Simulation summary

[r2SCAN+D3(BJ)] CaSn2Se3 in Immm, orthorhombic, sheared by +0.75% between the [001] and [010] axes (remark: doubtful: the cell may not be fully relaxed): calculated smallest direct gap = 0.837 eV
[GW (G₀W₀@HSE06)] BaSrSn2Se4 in P2/m, monoclinic: calculated smallest direct gap = 1.828 eV
[DD-PBE0] ordered Sc0.25Al0.75N in Amm2, orthorhombic, under 4 GPa pressure: calculated smallest direct gap = 4.646 eV
[DFT-PBEsol] Cd5HgSSe5 in R3, rhombohedral: calculated smallest direct gap = 0.328 eV
[DFT-r2SCAN] BiGaO3 in R3c, rhombohedral: calculated smallest direct gap = 3.772 eV
[MS2] Cs2CaI4 in I4/mmm, tetragonal, +1.6% equibiaxial strain in (001): calculated smallest direct gap = 4.361 eV
[DFT-HSE06] In3GaAlP5 in Cm, monoclinic, under 2 GPa pressure: calculated smallest direct gap = 2.157 eV
[DFT-HSE06] ZrTi2Ni3Si3 in P3m1, on the lattice of ZrTi2Pt3Si3: calculated smallest direct gap = 1.357 eV
[DFT-PBEsol] CdZn4S2Te3 in R3m, rhombohedral, -1.6% equibiaxial strain in (10-10): calculated smallest direct gap = 0.361 eV
[r2SCAN+D4] Ba2MgSeO6 in Fm-3m: calculated smallest direct gap = 1.571 eV
[PBE0] MgCdHg2S4 in I-42m, tetragonal, with the lattice vectors of MgCdHg2Se4: calculated smallest direct gap = 1.973 eV
[DFT-HSE06] AlGa3TiO8 in Cm, at 10 GPa: calculated smallest direct gap = 4.480 eV
[DFT-HSE06] Ga3Al4Sb7 in I-4m2, tetragonal: calculated smallest direct gap = 1.374 eV, hole mass (harmonic mean over directions) = 0.152 m_e
[DFT-PBEsol] ordered Hf0.5Ti0.5O2 in P21/m, monoclinic, with the lattice vectors of HfSnO4: calculated smallest direct gap = 2.879 eV
[evGW@r2SCAN] Cs2NaInH6 in Fm-3m, cubic, under 3 GPa pressure: calculated smallest direct gap = 4.370 eV
[MVS] Cu2GaScS4 in I-42m, tetragonal: calculated smallest direct gap = 1.602 eV
[DFT-r2SCAN] MgZn3STe3 in R3m: calculated smallest direct gap = 1.676 eV
[DD-RSH-CAM+SOC] SnZn4Te5 in Imm2: calculated smallest direct gap = 1.892 eV
[DFT-HSE06] RaMgPH in P3m1, trigonal, -0.5% equibiaxial strain in (0001): calculated smallest direct gap = 3.043 eV, energy relative to the unstrained cell = 0.476 meV/atom, mean in-plane stress, positive in tension = -0.600 GPa
[HSEsol] Ca3PBr3 in Pm-3m, cubic, ε = -1.5% along [001], all other strain components zero: calculated smallest direct gap = 2.438 eV
[DFT-r2SCAN] ZrRu2Si in Fm-3m, at 6 GPa: calculated smallest direct gap = 0.538 eV
[DFT-HSE06] Tl3VSe4 in I-43m, cubic: calculated smallest direct gap = 2.470 eV
[WC] AlN (aluminium nitride) in R3m, rhombohedral, under 2.5 GPa pressure: calculated smallest direct gap = 4.475 eV; vs experimental value: AlN (F-43m): smallest direct gap 5.93 eV (film, spectroscopic ellipsometry)
[vdW-DF] PbO (plumbous oxide) in P63mc, hexagonal: calculated smallest direct gap = 2.126 eV; vs experimental value: PbO (P4/nmm): smallest direct gap 2.84 eV (300 K, optical absorption)
[rev-vdW-DF2] CsAg2RhF6 in R-3, rhombohedral: calculated smallest direct gap = 1.608 eV
[GW (G₀W₀@PBE)] GeS2 (germanium disulphide) in I-42d, tetragonal, under 4 GPa pressure: calculated smallest direct gap = 3.425 eV
[M08-SO] Cd3MgS2Te2 in R3m: calculated smallest direct gap = 2.424 eV
[PBEsol+D3] MgZn4Te2Se3 in Cm, monoclinic: calculated smallest direct gap = 1.122 eV
[DFT-HSE06] Ba2GeO4 in I4/mmm: calculated smallest direct gap = 4.563 eV
[DFT-r2SCAN] BaCu2TiO3Se in P1, triclinic: calculated smallest direct gap = 2.010 eV
[DFT-HSE06] magnesium metasilicate post-perovskite, +1% uniaxial strain parallel to [010]: calculated smallest direct gap = 6.946 eV; vs experimental value: unstrained MgSiO3 (enstatite, Pbca): band gap 8.8 eV (300 K, normal-incidence specular reflectance)
[optB88-vdW] CsCd4P2As in P4/mmm, tetragonal, with the lattice vectors of CsMg4P2As: calculated smallest direct gap = 0.457 eV